First-principles data

## hexagonal Ge6Mn6Sc in P6/mmm
DFT-PBEsol results
near-Fermi-level density of states (DOS, window half-width ≈ 0.4 eV): 0.559 states/eV per atom
spin polarization ratio near the Fermi energy: 7.41 %
largest single-site spin moment (m_max): 2.054 μB
experiment: ordered moment = 1.94 μB (for Mn, 300 K, neutron powder diffraction)

## trigonal CdMg3Se6Zn2 in P3m1
DFT-PBEsol results
remark: doubtful
average electronic part of the relative permittivity: 6.037
long-wavelength refractive index n∞ averaged over polarisation directions: 2.457

## Ni2AlAs in Pmn21
DFT-r2SCAN results
volume per atom: 13.2 Å^3/atom

## NaScMn4As4 in C2/m, +1% biaxial strain in the (010) plane
DFT-PBE results
net spin moment: 0.76 Bohr magnetons per atom

## zinc-blende indium monophosphide
DFT (LDA) results
remark: doubtful
average electronic part of the relative permittivity: 12.20
long-wavelength refractive index n∞ averaged over polarisation directions: 3.493
experiment: electronic permittivity = 9.55 (zincblende), refractive index = 3.37

## Li2CaSi in Pm-3m
DFT-PBE results
volume per atom: 20.2 Å^3/atom

## monoclinic C6Nb3Ta2V in C2/m, (100) plane strained biaxially by +1.5%
DFT-r2SCAN results
volume per atom: 11.2 Å^3/atom

## Al2O3 in R3m
rigid-ion Morse (force field) results
energy per atom referenced to the R-3c structure: 120.9 meV per atom

## tetragonal tin(IV) oxide in P42/mnm, fixed VO2 cell
DFT-r2SCAN results
calculated band gap: 4.66 eV
experiment: SnO2 (phase not stated): band gap = 3.5 eV (approximate value, undoped n-type)

## trigonal Se3TaTeW in P3m1, ε = -2.4% along [11-20], all other strain components zero
PBE+D3(BJ) results
near-Fermi-level density of states (DOS, window half-width ≈ 0.2 eV): 0.723 states/eV per atom
elastic strain energy: 5.107 meV per atom
uniaxial stress (+ tensile, − compressive): -2.189 GPa

## monoclinic Mn2O7SiW in Cm
DFT-PBEsol results
net spin moment: 0.91 Bohr magnetons per atom

## monoclinic CrMo3N4 in C2/m, +1.5% uniaxial strain parallel to [0001]
DFT-PBEsol results
net spin moment: 0.00 Bohr magnetons per atom

## monoclinic P2SSeTh2 in P21/m, pressure: 2 GPa
DFT-PBEsol results
volume per atom: 21.2 Å^3/atom

## monoclinic GeO6SiTi in P2, -1% uniaxial strain parallel to [010]
DFT-r2SCAN results
lattice parameter along the a axis: 5.296 Å
lattice parameter b: 5.871 Å
lattice parameter c: 5.446 Å
density: 2.717 g cm⁻³
average nearest-neighbour interatomic distance: 1.675 Å
minimum first-shell distance around Si: 1.613 Å

## ilmenite-type magnesium metasilicate, (0001) plane strained biaxially by +1.5%
PET-OMat-S (machine-learned potential) results
elastic strain energy: 6.532 meV per atom
mean in-plane stress σ∥ (positive = tensile): 7.515 GPa

## B2 NiAl in Pm-3m, +1.5% biaxial strain in the (111) plane
DFT (LDA) results
volume per atom: 11.5 Å^3/atom
experiment: unstrained NiAl (Pm-3m): volume = 11.96 Å³/atom (diffraction)

## trigonal BIn2OV4 in P-3m1
PET-OMat-S (machine-learned potential) results
remark: doubtful: it relaxed to a cell whose proportions differ from the given one's by over 8%; without LO-TO splitting
top zone-centre optical mode: 670 1/cm

## monoclinic HfS4W in C2/m
rev-vdW-DF2 results
ΔEf: -1.13 eV per atom

## trigonal AlB3N2P2 in P3m1
PBE+D3(BJ) results
near-Fermi-level density of states (DOS, window half-width ≈ 0.2 eV): 0.163 states/eV per atom

## cubic CdMg3O4 in Pm-3m, ε_biax = +2% in the (110) plane, all other strains zero
DFT-PBEsol results
softest optical mode frequency at q = 0 (negative if unstable): 133.0 1/cm
average electronic part of the relative permittivity: 4.053
long-wavelength refractive index n∞ averaged over polarisation directions: 2.013

## cubic HfMgO6SrTi in F-43m
PBEsol+U results
volume per atom: 12.5 Å^3/atom

## simple cubic elemental selenium, pressure: 4.5 GPa
PBE+D3(BJ) results
near-Fermi-level density of states (DOS, window half-width ≈ 0.2 eV): 0.450 states/eV per atom
mean Fermi velocity ⟨vF⟩: 16.88 10⁵ m/s

## tetragonal K3O8Ta in I-42m, (001) plane strained biaxially by +1.6%
DFT-r2SCAN results
lattice parameter along the a axis: 6.920 Å
lattice parameter c: 7.696 Å
density: 3.841 g cm⁻³
average nearest-neighbour interatomic distance: 1.852 Å
minimum first-shell distance around Ta: 2.010 Å
longest Ta bond length in the first coordination shell: 2.064 Å
experiment: unstrained K3O8Ta (K3CrO8 type, I-42m): a = 6.79, c = 7.9 Å

## In2GaAlO6 in P-6m2
DFT-PBEsol results
compression modulus: 184 GPa